Calculated properties

- NaMnAs (P4/nmm): GGA-PBE volume 20 Å³/atom [observed: volume 20.87 Å³/atom (diffraction)]
- In8TeSSe6 (Cm), -1.6% biaxial strain in the (100) plane: PBE+D3(BJ) volume 29 Å³/atom
- KCaCO3F (P-6m2), -1.2% biaxial strain in the (0001) plane: WC volume 14 Å³/atom [observed: unstrained KCaCO3F (P-6m2): volume 14.32 Å³/atom (293 K, diffraction)]
- WNb3Se2Te6 (P3m1): rVV10 volume 26 Å³/atom
- FeCo7 (P4/mmm), -1% uniaxial strain along [100]: SevenNet-0 (machine-learned potential) volume 11 Å³/atom
- NiAs-type SnCu, +0.75% uniaxial strain along [0001]: PET-OMAD-S (machine-learned potential) volume 18 Å³/atom [observed: unstrained SnCu (P63/mmc): volume 19.33 Å³/atom (diffraction)]
- Li3LuV4O12 (P1): PBE+U volume 10 Å³/atom
- K2CdSe2O6 (R-3m): revTPSS volume 17 Å³/atom [observed: volume 16.14 Å³/atom (298 K, diffraction)]
- Ru2NiAl (Fm-3m), at 8 GPa: SevenNet-l3i5 (machine-learned potential) volume 13 Å³/atom
- TeSeMoO9 (Amm2): MACE-MPA-0 (machine-learned potential) volume 14 Å³/atom
- Al3AsSb2 (Cc): r2SCAN meta-GGA volume 27 Å³/atom
- AlYSc2O6 (R32): r2SCAN meta-GGA volume 12 Å³/atom
- Ru5Rh (Pmm2): PET-OMat-S (machine-learned potential) volume 14 Å³/atom
- CrB-type CuZr: PET-OMat-S (machine-learned potential) volume 18 Å³/atom
- Hf5Zr2C7 (I4/mmm), -2% biaxial strain in the (001) plane: PET-OMAD-S (machine-learned potential) volume 12 Å³/atom
- Cs6ZnSnS6 (Cm): GGA-PBE volume 38 Å³/atom
- ZrTi2NbN4 (Cmmm): GGA-PBE volume 11 Å³/atom
- Co4NiSi10 (I4/m), -0.75% biaxial strain in the (001) plane: PET-OMat-S (machine-learned potential) volume 13 Å³/atom
- CdSnO2 (P-6m2): rVV10 volume 18 Å³/atom
- VTi3Si3Ge (Pm): PET-OMAD-S (machine-learned potential) volume 14 Å³/atom
- TaNbN (P4/nmm): GGA-PBE volume 13 Å³/atom
- B2SbAs (R3m): GGA-PBEsol volume 16 Å³/atom
- HfZrO4 (Pmmn), +0.5% uniaxial strain along [100]: GGA-PBE volume 11 Å³/atom
- In4GaAl2P7 (R3m), -2% uniaxial strain along [0001]: MACE-MPA-0+D3(BJ) (machine-learned potential) volume 23 Å³/atom
- LaLuAl2O6 (R32), +1.2% biaxial strain in the (0001) plane: GGA-PBE volume 11 Å³/atom
- SnGeSi2O8 (P1), -1.5% biaxial strain in the (001) plane: r2SCAN meta-GGA volume 16 Å³/atom
- Ga4PBi2Sb (I-42m), +1.5% uniaxial strain along [001]: GGA-PBE volume 29 Å³/atom
- GaAlNAs (P3m1), +1.2% uniaxial strain along [11-20]: MACE-MPA-0 (machine-learned potential) volume 16 Å³/atom
- Al3As2Sb (P3m1): GGA-PBE volume 26 Å³/atom
- Ge2SSe (Pmm2): DFT-LDA volume 20 Å³/atom
- monoclinic InGaO3 (C2/m), +3% biaxial strain in the (001) plane: PET-OMat-S+D3(BJ) (machine-learned potential) volume 13 Å³/atom [observed: unstrained InGaO3 (P63/mmc): volume 11.42 Å³/atom (diffraction)]
- PtSn3S5Se3 (Pm): optB88-vdW volume 24 Å³/atom